Computed values

formula & symmetry & case & experiment & theory & result \\
\hline
CrAg$_{3}$Te$_{4}$ (chromium silver telluride) & P-42m, tetragonal & - & - & PBEsol+DMFT & largest long-lived d-shell local moment in the paramagnetic state 2.384 μB; max. instantaneous d moment 3.013 μB \\
δ-GaSe & - & - & GaSe (P63mc): band gap = 3.0 eV (film, 2 layers, 77 K, scanning tunnelling spectroscopy) & HSE06+D3(BJ) & computed bandgap energy 1.87 eV \\
Ti$_{2}$Sr$_{2}$Sb$_{2}$OF$_{2}$ & I4/mmm, tetragonal & (001) plane strained biaxially by +2.25%, remaining dimensions unchanged & - & PET-OMat-S (machine-learned potential) & ΔE vs. the undeformed cell 11.66 meV per atom; mean in-plane normal stress in the tension-positive convention 3.810 GPa \\
Hf2Rh2Zn & P4/mbm & - & - & r²SCAN & ΔE$_{f}$ -0.69 eV/atom \\